DFT results

r2SCAN+rVV10 gives WBaTeO5F2 (P21/c, #14) an atomic volume of 14.8 Å3/atom. Experiment gives it a volume of 15.17 Å³/atom (293 K, diffraction).

r²SCAN gives Al2Pd13 (P-1, #2) an atomic volume of 14.7 Å3/atom.

r²SCAN predicts that ordered Ga0.25Al0.75 (Pm-3m, #221) has an atomic volume of 16.1 Å3/atom.

HSEsol predicts that Cu15KCs16Se16 (C2/m, #12) has an atomic volume of 33.5 Å3/atom.

r²SCAN gives CsSb3O8 (C2/c) an atomic volume of 18.8 Å3/atom.

r2SCAN+rVV10 predicts that RbNa(OH)2 (I4/mcm) has an atomic volume of 12.7 Å3/atom.

r2SCAN+U predicts that Ca7CuNi12O32 (Cm) has an atomic volume of 10.9 Å3/atom.

HSE06+D3 gives AgYS2 (R3m, #160) an atomic volume of 22.7 Å3/atom.

r2SCAN+rVV10 gives Cu2MgSiSe4 (I-4) an atomic volume of 21.7 Å3/atom. Experimentally, Cu2MgSiSe4 (Pmn21) has a volume of 21.98 Å³/atom (293 K, diffraction).

r2SCAN+rVV10 gives La4GeAsTe2 (P2/m, #10) an atomic volume of 32.0 Å3/atom.

r²SCAN predicts that Zr6MgN (P-1, #2) has an atomic volume of 20.9 Å3/atom.

HSE gives pyrite-type CdS2 an atomic volume of 21.4 Å3/atom.

r²SCAN predicts that hexagonal TiB2 has an atomic volume of 8.5 Å3/atom. Experiment gives it a volume of 8.55 Å³/atom (diffraction).

r2SCAN+rVV10 predicts that Mg3LaSb3 (P63/mmc, #194) has an atomic volume of 30.9 Å3/atom.

r2SCAN+rVV10 gives Bi2Pb2Se5 (Pnma, #62) an atomic volume of 29.5 Å3/atom.

r²SCAN gives ordered Li2Mg0.5Hg0.5 (P21/m, #11) an atomic volume of 18.2 Å3/atom.